crystal; space group; experimental value; theory; result
cubic strontium difluoride; -; zone-centre TO phonon 219 cm⁻¹ (fluorite, F1u mode, infrared); r2SCAN+D3; TO phonon at Γ 226 cm⁻¹
orthorhombic Ba4B11O20F; Cmc21; volume 12.04 Å³/atom (296 K, diffraction); DFT (PBEsol); volume 12.1 Å³/atom